Computed values

crystal; space group; system; functional; result; lab value
Ti5CN4; I4/m; -; SCAN; density of states within about 0.2 eV of the Fermi level 0.385 states/eV per atom; -
GeSn2N4; I-42d; at 4 GPa; PET-OMat-S (machine-learned potential); lowest optical phonon at the zone centre (negative if imaginary) 81.85 cm⁻¹; -
Ruddlesden-Popper Sr2SnO4; I4/mmm; +2% biaxial strain in the (100) plane; B3LYP; calculated band gap 4.62 eV; unstrained Sr2SnO4 (Cmce): optical gap = 4.6 eV (roughly, at an unstated temperature, by optical absorption)
Li-In compound Li3In; Fm-3m, cubic; -; PET-OMat-S (machine-learned potential); "longitudinal speed of sound in a polycrystal 3.749 km/s; transverse speed of sound in a polycrystal 2.150 km/s; elastic Debye temperature 270.0 K"; -